DFT results

Al3As2Sb (space group Imm2) / PBEsol / enthalpy of formation -0.3 eV per atom
ordered Ge0.5Sn1.5SiN4 (space group C2), ε_biax = +1.5% in the (001) plane / PBE / direction-averaged hole mass m_h (harmonic mean) 1.590 m_0
ordered Cd0.8Zn0.2O (space group R-3m) / PBE (remark: doubtful) / density of electronic states g(E) within roughly 0.2 eV on either side of the Fermi level 0.027 states/eV per atom
PdBr2 (space group C2/c), +3.6% [001]/[010] shear strain / PBE+D3(BJ) / direction-averaged hole mass m_h (harmonic mean) 1.629 m_0 / ΔE vs. the undeformed cell 0.471 meV/atom / tangential stress 0.157 GPa
CrVO4-type PVO4 (space group Cmcm) / PBE (remark: not the ground state) / atomic volume 11 Å³ per atom [observed: volume 10.65 Å³/atom (diffraction)]
Ni3Sn4 (space group C2/m) / PBEsol / density of electronic states g(E) within roughly 0.2 eV on either side of the Fermi level 0.397 states/eV per atom
ordered Ba0.5Ca0.5TiO3 (space group P4/mmm), uniaxial strain ∥ [100]: +0.75% / MACE-MPA-0 (machine-learned potential) / ΔE vs. the undeformed cell 0.494 meV/atom / uniaxial stress σ (positive in tension) 1.678 GPa
OsSnSe (space group Pmn21), on the lattice of OsSnS / GW (G₀W₀@PBE) / calculated lowest direct band-gap energy E_dir 1.334 eV
PtSi (space group P6_3mc) / r2SCAN / atomic volume 19 Å³ per atom [observed: PtSi (Pnma): volume 14.79 Å³/atom (diffraction)]
Ta3Pt3Ge2Si (space group P-6) / PBE (remark: doubtful: it includes the strain energy of another functional's geometry) / enthalpy of formation -0.5 eV per atom
AuNiSn2 (space group P3m1) / PBE / atomic volume 20 Å³ per atom
SnSi2Ge3 (space group Imm2), ε_biax = +1.2% in the (001) plane / PBE / lowest zone-centre optic mode frequency (negative when imaginary) 65.75 cm-1
ordered Sn0.75Si0.25Se2 (space group P-3m1), ε_biax = -2.25% in the (0001) plane / LDA (VWN) (remark: doubtful: the gap is so narrow that the bands may be crossed or inverted) / calculated lowest direct band-gap energy E_dir 0.498 eV
Li2H2OS (space group Pm) / MACE-MPA-0 (machine-learned potential) (remark: doubtful: it includes the strain energy of another functional's geometry) / enthalpy of formation -1.1 eV per atom
CsCl-type LaHg / rSCAN / enthalpy of formation -0.6 eV per atom
HfSiC2 (space group R3m) / SevenNet-l3i5+D3(BJ) (machine-learned potential) / lowest zone-centre optic mode frequency (negative when imaginary) 21.50 cm-1
AgNaO (space group P4/mmm) / PBE (remark: without LO-TO splitting) / highest phonon wavenumber at q = 0 (without LO–TO splitting) 570 cm-1
HfWO4 (space group Pc), +3.6% [001]/[010] shear strain / PBEsol / mean distance to the closest neighbouring atom 2.035 angstrom / shortest bond length from Hf to its first coordination sphere 2.027 angstrom / maximum first-shell Hf–neighbour separation r_max 2.198 angstrom
TaCrC2 (space group R-3m) / MACE-MPA-0 (machine-learned potential) / c44 161.6 GPa
In4GaAlN6 (space group Cm), uniaxial ε_[100] = -3.6%, ε_⊥ = 0 / r2SCAN / calculated lowest direct band-gap energy E_dir 1.027 eV
Bi3Te2Se (space group P-3m1), on the lattice of Bi3Te2S / HSE06 (remark: doubtful: the step to a band edge, which was taken from another method's bands, may not hold here) / calculated band gap 0.0 eV
CaCu2O2 (space group I41/amd), +2% biaxial strain in the (001) plane / PBE / calculated lowest direct band-gap energy E_dir 1.645 eV
2H-WSe2 (space group P63/mmc), -4.5% biaxial strain in the (0001) plane, other dimensions held / GFN1-xTB (tight binding) / ΔE vs. the undeformed cell 53.81 meV/atom / average of the two in-plane principal stresses (tension taken as positive) -11.25 GPa
ScAlAs2 (space group R3m) / PET-OMat-S (machine-learned potential) / atomic volume 26 Å³ per atom
ZnO (space group F-43m) / GW (G₀W₀@PBE) / calculated band gap 2.1 eV [observed: band gap 3.27 eV (zinc blende)]
ordered SnS0.5Te0.5 (space group Pm), ε_biax = -1.5% in the (010) plane / PET-OMAD-S (machine-learned potential) / average of the two in-plane principal stresses (tension taken as positive) -0.887 GPa
zincblende AlN / r2SCAN / low-frequency dielectric constant 8 [observed: AlN (F-43m): static permittivity 8.07 (film, from the ellipsometric dielectric function)]
ordered Zr0.25Ti0.75N (space group Cmmm), ε_biax = +1.6% in the (001) plane / PET-MAD-S 1.6 (machine-learned potential) / atomic volume 10 Å³ per atom
Ag3Cu3Sn2 (space group R-3m) / PBE / density of electronic states g(E) within roughly 0.2 eV on either side of the Fermi level 0.243 states/eV per atom
AgCu5Al2 (space group R-3m) / PBEsol (remark: doubtful: it includes the strain energy of another functional's geometry) / enthalpy of formation -0.1 eV per atom
CdSiSeTe2, sheet, -1% uniaxial strain in its plane, at right angles to a shortest lattice vector / MACE-MPA-0 (machine-learned potential) / ΔE vs. the undeformed cell -1.080 meV/atom / 2D uniaxial stress σ (positive in tension) -0.540 N/m
Ga2AlP3 (space group Cm) / PBEsol / enthalpy of formation -0.5 eV per atom